First-principles data

mBJ predicts that ScInN2 [No. 141] (pressurized to 2.5 GPa) has a calculated minimum vertical band gap of 2.762 eV.
HSE06@PBE gives CaMg2Sb2 [No. 164] (under biaxial strain of +3% in the (0001) plane) a calculated minimum vertical band gap of 1.365 eV.
DD-r2SCANH gives H2GaBr5 [No. 1] a calculated minimum vertical band gap of 6.314 eV.
PBEsol gives K2SrGeCl6 [No. 146] a calculated minimum vertical band gap of 3.889 eV.
HSE06 gives SiO2 [Pna21] a calculated minimum vertical band gap of 7.625 eV. In experiments on SiO2 (P42/mnm), the optical gap is 8.75 eV (single crystal, 290 K, optical absorption threshold).
PBEsol+D3(BJ) gives HgZn4Se2Te3 [R3m] (remark: doubtful: the gap is so narrow that the bands may be crossed or inverted) a calculated minimum vertical band gap of 0.123 eV.
HISS gives CuHg2GaS4 [I-4] a calculated minimum vertical band gap of 1.581 eV and a hole eff. mass (directional harmonic avg.) of 0.356 mₑ.
M11 predicts that InSb2O4Br [P4/mmm] has a calculated minimum vertical band gap of 7.153 eV and an optical transition energy (median) of 11.54 eV.
MVS gives BeCuInSe3 [Cm] a calculated minimum vertical band gap of 1.289 eV.
HSE06+D3(BJ) gives HfZrTiSe6 [No. 156] a calculated minimum vertical band gap of 0.623 eV.
TASK predicts that Ca2WSe5 [C2] has a calculated minimum vertical band gap of 1.131 eV.
evGW0@PBEsol gives Na2PbCdCl6 [R3] a calculated minimum vertical band gap of 5.847 eV.
HSE06 predicts that K4GaBr5 [I4] (+1% biaxial strain in the (001) plane) has a calculated minimum vertical band gap of 4.386 eV.
PBEsol gives Y2C3N6 [No. 12] (under biaxial strain of -3% in the (001) plane) a calculated minimum vertical band gap of 2.450 eV.
r2SCAN+rVV10 gives BeZn3S2Se2 [No. 160] a calculated minimum vertical band gap of 2.337 eV.
HSE06 predicts that HfRhP [No. 216] has a calculated minimum vertical band gap of 1.553 eV.
HSE06 gives zirconium(IV) oxide [No. 137] (uniaxial [100] strain of +3%) a calculated minimum vertical band gap of 5.657 eV. Experimentally, ZrO2 (tetragonal, P42/nmc) has a smallest direct gap of 5.87 eV (film, nanostructure, 5 nm layers in Al2O3 nanolaminate, Al2O3 absorption subtracted, optical transmission and reflection).
r2SCAN+D3(BJ) gives Lu2IClBr4 [No. 1] (constrained to the In2IClBr4 lattice) a calculated minimum vertical band gap of 3.768 eV.
PBEsol0 gives Hf3Pt3Ge2C [I-4m2] (on the lattice of Ti3Pt3Ge2C) a calculated minimum vertical band gap of 1.658 eV.
HSE06 predicts that zinc orthosilicate-III [No. 62] (sheared by +3% between the [001] and [010] axes) has a calculated minimum vertical band gap of 4.653 eV, a strain energy of 1.583 meV/atom and a τ of 1.347 GPa. As measured, unstrained Zn2SiO4 (willemite, R-3) has a band gap of 5.4 eV.
MS1 predicts that Cs2NaNbSe4 [No. 121] has a calculated minimum vertical band gap of 2.154 eV.
N12-SX gives Ca3SiO [No. 74] a calculated minimum vertical band gap of 0.469 eV. In the lab, it shows a band gap of 0.87 eV (powder, diffuse reflectance).
DD-PBE0 gives Bi2In2S5O [No. 1] (under biaxial strain of -2.25% in the (010) plane) a calculated minimum vertical band gap of 2.277 eV.
HSE06 predicts that Ge2ZrTiO8 [No. 44] (constrained to the Hf2ZrTiO8 lattice) has a calculated minimum vertical band gap of 2.741 eV.
vdW-DF2 gives GaAl3N4 [P-43m] (-0.75% biaxial strain in the (001) plane) a calculated minimum vertical band gap of 3.236 eV. Experimentally, Al0.75Ga0.25N (alloy, wurtzite, P63mc) has a band gap of 5.25 eV (film, 300 K, deep-UV photoluminescence).
HSE06 predicts that Pb6CdSe7 [No. 139] has a calculated minimum vertical band gap of 0.955 eV.
HSE06 predicts that MgCd3STe3 [No. 6] has a calculated minimum vertical band gap of 1.329 eV.
r2SCANh predicts that Ag2TeI4 [No. 87] has a calculated minimum vertical band gap of 2.364 eV.
CAM-B3LYP predicts that GaIn2AlN4 [No. 82] has a calculated minimum vertical band gap of 4.960 eV.
HSEsol gives Ba2H2BrI [No. 99] a calculated minimum vertical band gap of 3.649 eV.
HISS predicts that In3Al4P7 [No. 160] (uniaxial [1-100] strain of +2.4%) has a calculated minimum vertical band gap of 2.857 eV.
r²SCAN gives CsHF [C2/m] (-1.5% uniaxial strain along [100]) a calculated minimum vertical band gap of 6.160 eV.